Computed values

When In5GaSb6 (space group C2/m) (at 1 GPa) is calculated with MACE-MPA-0 (machine-learned potential), the cell volume per atom is 27.3 Å³ per atom.
When NbZr3O8 (space group R-3m) (at 7.5 GPa) is calculated with DFT-PBEsol, the cell length a is 3.533 Å, the unit-cell edge length c is 34.53 Å, the calculated density is 6.600 g cm⁻³, the mean distance to the closest neighbouring atom is 2.148 Å, the minimum first-shell coordination distance d_min of Zr is 2.167 Å and the longest Zr–neighbour distance in the first coordination sphere is 2.193 Å.
When BaSrTi2O6 (space group P4/mmm) (-1.2% isotropic strain within the (100) plane) is calculated with DFT-PBEsol, the E_strain is 4.460 meV atom⁻¹ and the mean in-plane stress σ∥ (positive = tensile) is -4.706 GPa.
When PbMg3S2Se2 (space group Cmmm) is calculated with DFT-PBEsol, the B0 is 66 GPa.
We ran DFT-r2SCAN on α-quartz BeF2 (space group P3121) (+1.5% biaxial strain in the (0001) plane, other dimensions held) and found that its theoretical minimum direct band gap is 9.313 eV.
When Ti4MoN5 (space group R-3m) ((0001) plane strained biaxially by +2%, remaining dimensions unchanged) is calculated with DFT-PBE (remark: doubtful), the DOS near EF (about ±0.2 eV) is 0.476 states/eV per atom and the E_strain is 15.04 meV atom⁻¹.
We ran DFT-PBEsol on CoPtPdNi (space group Pm) ((001) plane strained biaxially by +1%, remaining dimensions unchanged) and found that its DOS near EF (about ±0.2 eV) is 1.286 states/eV per atom, its spin polarisation near the Fermi level is -65.18 %, its maximum atom-resolved spin moment is 1.925 μB, its E_strain is 3.843 meV atom⁻¹ and its mean in-plane stress σ∥ (positive = tensile) is 4.784 GPa.
In the lab, InSb (zincblende, F-43m) shows a shear modulus of 24.2 GPa (isotropic polycrystal average) and a Young's modulus of 61.9 GPa (isotropic polycrystal average). When wurtzite InSb is calculated with RPBE+D3 (remark: doubtful), the Hill shear modulus is 18.06 GPa, the VRH Young's modulus is 47.02 GPa, the single-crystal elastic constant C11 is 64.86 GPa, the single-crystal elastic constant C12 is 32.08 GPa, the single-crystal elastic constant C13 is 20.28 GPa and the single-crystal elastic constant C33 is 81.61 GPa.
We ran PET-OMat-S+D3(BJ) (machine-learned potential) on Na5PH2 (space group P4/mmm) and found that its enthalpy of formation is -0.20 eV atom⁻¹.
We ran PET-OMat-S (machine-learned potential) on Cs2HfZrBr6 (space group P-3m1) and found that its cell volume per atom is 35.0 Å³ per atom.
We ran DFT-PBE on CoNiO2 (space group R-3m) (-2.4% biaxial strain in the (0001) plane) and found that its net magnetization is 0.25 μ_B/atom.
We ran GFN1-xTB (tight binding) on ZrSe2 (space group P42/nmc) and found that its cell volume per atom is 23.9 Å³ per atom.
When PdNiSi4 (space group R-3m) is calculated with PET-OMat-S (machine-learned potential), the Hill shear modulus is 32.10 GPa, the VRH Young's modulus is 89.10 GPa, the single-crystal elastic constant C11 is 184.8 GPa, the single-crystal elastic constant C12 is 113.6 GPa, the single-crystal elastic constant C13 is 104.1 GPa and the single-crystal elastic constant C33 is 178.3 GPa.
When Ag2MnSnS4 (space group I-42m) (-1% isotropic strain within the (001) plane) is calculated with DFT-PBEsol (remark: doubtful), the DOS near EF (about ±0.2 eV) is 0.091 states/eV per atom and the spin polarisation near the Fermi level is 22.29 %.
As measured, Ge (Fd-3m) has a shear modulus of 54.5 GPa (isotropic aggregate from single-crystal elastic constants), a Young's modulus of 132 GPa, a C11 of 128.9 GPa (single crystal, 300 K), a C12 of 48.3 GPa (single crystal, 298 K), a C44 of 67 GPa (cubic, single crystal, 298 K, adiabatic) and a Poisson's ratio of 0.278 (diamond cubic, 125 to 375 K). We ran GFN1-xTB (tight binding) on diamond-cubic Ge (space group Fd-3m) and found that its Hill shear modulus is 32.72 GPa, its VRH Young's modulus is 84.83 GPa, its single-crystal elastic constant C11 is 103.8 GPa, its single-crystal elastic constant C12 is 52.18 GPa, its single-crystal elastic constant C44 is 38.36 GPa and its Poisson's ratio νH in the Hill approximation is 0.296.
We ran DFT-r2SCAN on a two-dimensional crystal of ReSSe (with the lattice vectors of WSSe) (remark: doubtful) and found that its E_vac − EF is 4.39 eV.
We ran PBE0@PBE on a two-dimensional crystal of InGaSeTe (biaxially strained in plane by +2.4%) (remark: doubtful) and found that its CBM depth below vacuum is 4.03 eV.
We ran HSEsol on TiCr3O6 (space group R3) and found that its net magnetization is 0.20 μ_B/atom.
We ran DFT (LDA) on MgZn2O3 (space group Cm) and found that its cell volume per atom is 11.5 Å³ per atom.
We ran DFT-r2SCAN on Sr2ScReO6 (space group Fm-3m) ((001) plane strained biaxially by +2.25%, remaining dimensions unchanged) and found that its DOS near EF (about ±0.2 eV) is 0.292 states/eV per atom.
When MgCdSTe (space group P3m1) (+3% isotropic strain within the (0001) plane) is calculated with PET-OMAD-S (machine-learned potential), the cell volume per atom is 29.4 Å³ per atom.
When Ti2TaVS8 (space group Cmm2) ((100) plane strained biaxially by +1.5%, remaining dimensions unchanged) is calculated with MACE-MPA-0 (machine-learned potential), the E_strain is 4.733 meV atom⁻¹ and the mean in-plane stress σ∥ (positive = tensile) is 2.500 GPa.
When WSi2 (hexagonal, P6222) is measured, the band gap is 0.4 eV (film, thermal gap from intrinsic region above 800 K, metastable phase, sheet resistivity vs temperature). We ran rev-vdW-DF2 on tetragonal WSi2 (space group I4/mmm) (-1% uniaxial strain along [100]) and found that its theoretical band gap Eg is 0.00 eV.
When KLiSnN2 (space group P-4m2) is calculated with DFT-PBEsol, the reciprocal of the direction-averaged inverse hole effective mass is 1.844 m₀.